First-principles data

| Formula | Space group | Case | Functional | Remark | Result | expt. |
|---|---|---|---|---|---|---|
| Hf2N2O | Cmc21 | - | vdW-DF | - | atomic volume 20.6 Å³/atom | - |
| rhombohedral intermetallic Sc$_{3}$HfCu$_{8}$ | R3m | - | DFT-r2SCAN | - | atomic volume 14.7 Å³/atom | - |
| monoclinic V$_{2}$WO$_{8}$ (vanadium tungsten oxide) | Cm | - | PBE+U | - | largest local magnetic moment (spin contribution) 0.000 μB | - |
| CuPt-ordered GaAlAs$_{2}$ | - | at 3 GPa | MACE-MPA-0 (machine-learned potential) | - | atomic volume 22.7 Å³/atom | - |
| trigonal SiGe | P$\bar{3}$m1 | +4.5% biaxial strain parallel to (0001) | GFN1-xTB (tight binding) | - | strain energy E$_{s}$ 41.94 meV per atom; mean in-plane stress σ$_{∥}$ (positive = tensile) 5.694 GPa | - |
| NaCl-type zirconium monosulfide | - | - | DFT-PBE | - | D(E) averaged from about 0.2 eV below to about 0.2 eV above E$_{F}$ 0.637 states/eV per atom; ⟨v$_{F}$⟩ 8.218 10⁵ m/s; G$_{Hill}$ 55.93 GPa; Hill-averaged Young's modulus 147.6 GPa; elastic stiffness c11 319.3 GPa; elastic stiffness c12 44.70 GPa | - |
| NiSe | P4/nmm | - | DFT (LDA) | doubtful: it includes the strain energy of another functional's geometry | formation energy -0.23 eV per atom | NiSe (phase not stated): formation enthalpy -14.1 kcal/mol, or -0.306 eV/atom (298 K) |
| tetragonal HfZr$_{3}$S$_{8}$ (hafnium zirconium sulfide) | I$\bar{4}$2m | - | HSE06@PBE | - | calculated lowest direct bandgap 2.230 eV | - |
| Pt4Ge3Si3 | Pm | +6.75% shear strain between [100] and [001] | DFT-PBE | - | D(E) averaged from about 0.4 eV below to about 0.4 eV above E$_{F}$ 0.261 states/eV per atom | - |
| rhombohedral Sc$_{2}$PbHfO$_{6}$ (scandium lead hafnium oxide) | R$\bar{3}$ | at 3 GPa | DFT-PBE | - | atomic volume 14.1 Å³/atom | - |
| lead cadmium hydride (PbCdH4) | P4/mmm | pressurized to 2 GPa | DFT-PBE | - | atomic volume 12.3 Å³/atom | - |
| rock-salt SiC | Fm-3m | - | DFT-PBE | - | D(E) averaged from about 0.2 eV below to about 0.2 eV above E$_{F}$ 0.150 states/eV per atom; energy difference ΔE with respect to the zincblende phase 742.8 meV per atom; ⟨v$_{F}$⟩ 5.212 10⁵ m/s | - |
| HfGeSi4N8 | R3m | - | PET-OMAD-S (machine-learned potential) | - | atomic volume 9.4 Å³/atom | - |
| orthorhombic intermetallic K$_{5}$Mn$_{2}$Tl$_{11}$ | Amm2 | - | DFT-PBE | - | calculated E$_{g}$ sampled on the k-grid (possibly larger than the full-zone gap, set to 0 when less than 0.1 eV) 0.00 eV | - |
| cubic BaF2 | Fm-3m | - | GW (G₀W₀@PBE) | - | calculated lowest direct bandgap 9.759 eV | smallest direct gap 11.0 eV (far-UV reflectance) |
| tetragonal Pb$_{3}$SnTi$_{2}$O$_{9}$ (lead tin titanium oxide) | P4/mmm | - | DFT-PBE | - | atomic volume 13.0 Å³/atom | - |
| trigonal SnGe$_{4}$Si | P3m1 | (11$\bar{2}$0) in-plane biaxial strain of -2.25%, no out-of-plane cell relaxation | DFT-PBE | - | mean nearest-neighbour (NN) spacing 2.452 angstrom; shortest Ge nearest-neighbour distance 2.376 angstrom; largest Ge–ligand distance in the first coordination shell 2.626 angstrom | - |
| α-Sn | Fd-3m | - | DFT-PBEsol | - | Vickers hardness (empirical model) 3.301 GPa; longitudinal sound velocity v$_{l}$ (polycrystalline) 3.556 km s⁻¹; transverse wave speed c$_{T}$ in a polycrystalline solid 1.972 km s⁻¹; Debye temperature from elastic wave velocities 199.8 K | Debye temperature 210 K (gray); Sn (I41/amd): Vickers hardness 5 kgf/mm² (typical value); Sn (phase not stated): longitudinal speed of sound 3.32 km/s (plate (bulk) velocity); Sn (β-Sn (white), I41/amd): transverse speed of sound 1650 m/s (293 K) |
| orthorhombic SnPbO$_{2}$ (tin lead oxide) | Cmc2$_{1}$ | - | rev-vdW-DF2 | - | directionally averaged hole effective mass (harmonic mean) 1.395 m_e | - |
| trigonal MgZnSe$_{2}$ (magnesium zinc selenide) | P3m1 | - | DFT-PBEsol | - | formation energy -0.91 eV per atom | - |
| monoclinic Ag$_{2}$NiV$_{3}$O$_{10}$ (silver nickel vanadium oxide) | Pm | - | PBE+U | - | a 5.278 angstrom; b-axis length 3.536 angstrom; c-axis length 12.00 angstrom; interaxial angle β in the conventional cell 93.30 degrees | - |
| rhombohedral BFO | R3c | ε_[11$\bar{2}$0] = -1%, uniaxial | DFT-PBE | not the ground state | D(E) averaged from about 0.2 eV below to about 0.2 eV above E$_{F}$ 0.603 states/eV per atom; spin polarisation of the electronic states near the Fermi level -56.17 %; largest local magnetic moment (spin contribution) 3.340 μB; strain energy E$_{s}$ 0.530 meV per atom; uniaxial tensile stress (negative in compression) -1.107 GPa | unstrained BiFeO3 (perovskite, R3c): ordered moment 3.7 μB (for Fe, neutron diffraction) |
| orthorhombic intermetallic WMo | Cmmm | -3.6% biaxial strain parallel to (001) | EAM (force field) | without LO-TO splitting | highest-frequency Γ mode without LO–TO splitting 268 1/cm | - |
| ScInAlGaO6 | R3 | -2.25% biaxial strain in the (0001) plane | PET-OMat-S+D3(BJ) (machine-learned potential) | - | strain energy E$_{s}$ 14.12 meV per atom; mean in-plane stress σ$_{∥}$ (positive = tensile) -9.666 GPa | - |
| trigonal HfSi$_{7}$C$_{8}$ | P3m1 | - | MACE-MPA-0 (machine-learned potential) | - | atomic volume 11.3 Å³/atom | - |
| trigonal Mo$_{2}$Se$_{3}$Te | P3m1 | - | PBE0 | - | calculated lowest direct bandgap 2.136 eV | Mo2Se3Te (alloy, P63/mmc): optical gap 1.42 eV (1 layer, photoluminescence peak) |
| cubic La$_{2}$FeMnO$_{6}$ (lanthanum iron manganese oxide) | Fm$\bar{3}$m | - | DFT (LDA) | - | incompressibility 176 GPa | - |
| monoclinic Na$_{4}$B$_{2}$O$_{5}$ | C2/c | -1% biaxial strain parallel to (100) | DFT (LDA) | - | calculated electronic band gap 3.51 eV | - |
| monoclinic LiV$_{6}$O$_{15}$ (lithium vanadium oxide) | Cm | - | DFT-r2SCAN | - | magnetic moment per atom 0.04 μB/atom | - |
| ordered Cd0.5Zn0.5TiO3 | R3 | -1% isotropic strain within the (0001) plane | MACE-MPA-0 (machine-learned potential) | - | strain energy E$_{s}$ 2.545 meV per atom; mean in-plane stress σ$_{∥}$ (positive = tensile) -3.597 GPa | - |
| RbBe2BO3F2 | R32 | on the lattice of KBe2BO3F2 | HSE06@PBE | - | calculated lowest direct bandgap 8.299 eV | unstrained RbBe2BO3F2 (R32): optical gap 8.18 eV (UV absorption edge) |
| GaSb | R-3m | - | DFT-PBE | - | incompressibility 42 GPa | GaSb (F-43m): bulk modulus 57 GPa |